Calculations on CsMnH3 (Pm-3m) with PBEsol yield a shear modulus (Hill average) of 30.43 GPa, a Young's modulus (Hill average) of 73.02 GPa, a highest zone-centre vibration of the computed cell of 884.1 cm⁻¹, a largest spin moment on one atom of 4.171 μB, a Poisson's ratio (Hill average) of 0.200 and a longitudinal speed of sound in a polycrystal of 4.217 km/s.
With PBEsol, we obtain for hexagonal In2GaAlS6 (indium gallium aluminum sulfide) (P-6m2) a volume of 20.6 Å³/atom.
Calculations on orthorhombic NbMoO4 (niobium molybdenum oxide) (Pmn21) with PBEsol yield a density of states within about 0.4 eV of the Fermi level of 0.433 states/eV per atom.
Calculations on w-AlN with PBE yield an elastic constant C33 of 352.1 GPa, an elastic constant C44 of 111.5 GPa, a Poisson's ratio (Hill average) of 0.242, a Vickers hardness (empirical estimate) of 18.19 GPa, a longitudinal speed of sound in a polycrystal of 10.52 km/s and a transverse speed of sound in a polycrystal of 6.139 km/s. In experiments on it, the C33 is 398 GPa (wurtzite), the C44 is 118 GPa, the Poisson's ratio is 0.25 (ceramic, 298 K), the Knoop hardness is 1200 kgf/mm² (ceramic, 100 g load), the longitudinal speed of sound is 10.7 km/s (ceramic, density 3.23 g/cm3) and the transverse speed of sound is 6280 m/s (ceramic).
With PBEsol, we obtain for periclase (MgO) (under uniaxial strain of +3% in the [111] direction) a hole mass (harmonic mean over directions) of 0.839 m_e, an energy relative to the unstrained cell of 8.450 meV/atom and a uniaxial stress, positive in tension of 10.01 GPa.
With CHGNet 0.3.0 (machine-learned potential), we obtain for monoclinic Ge9Si7 (Pm) (-2.4% biaxial strain parallel to (100)) a volume of 22.0 Å³/atom.
Calculations on tetragonal CaO6SnSrTi (I-4) (-0.5% biaxial strain parallel to (100)) with rigid-ion Morse (force field) yield a volume of 12.2 Å³/atom.
Calculations on BaSnHfZrO6 (R3m) with MACE-MPA-0 (machine-learned potential) yield a volume of 15.2 Å³/atom.
Calculations on tetragonal La3FeAl2O9 (lanthanum iron aluminum oxide) (P4/mmm) with PBEsol (remark: doubtful: it includes the strain energy of another functional's geometry) yield a formation energy of -3.11 eV/atom.
With PBE, we obtain for rhombohedral AgBrNiP (R3m) (external pressure of 4.5 GPa) a lattice constant a of 3.393 Å, a lattice constant c of 21.39 Å, a density of 6.482 g/cm³, a mean distance to the nearest neighbour of 2.424 Å and a mean distance from the P site to its 3 nearest neighbours of 2.263 Å.
Calculations on cubic Si (Ia-3) with vdW-DF2 (remark: doubtful) yield an elastic Debye temperature of 642.2 K. Measurements on it find a Debye temperature of 517 K (polycrystal, calorimetric, low-temperature heat capacity).
Calculations on cubic CsMnF3 (Pm-3m) with PBEsol (remark: not the ground state) yield a formation energy of -2.46 eV/atom.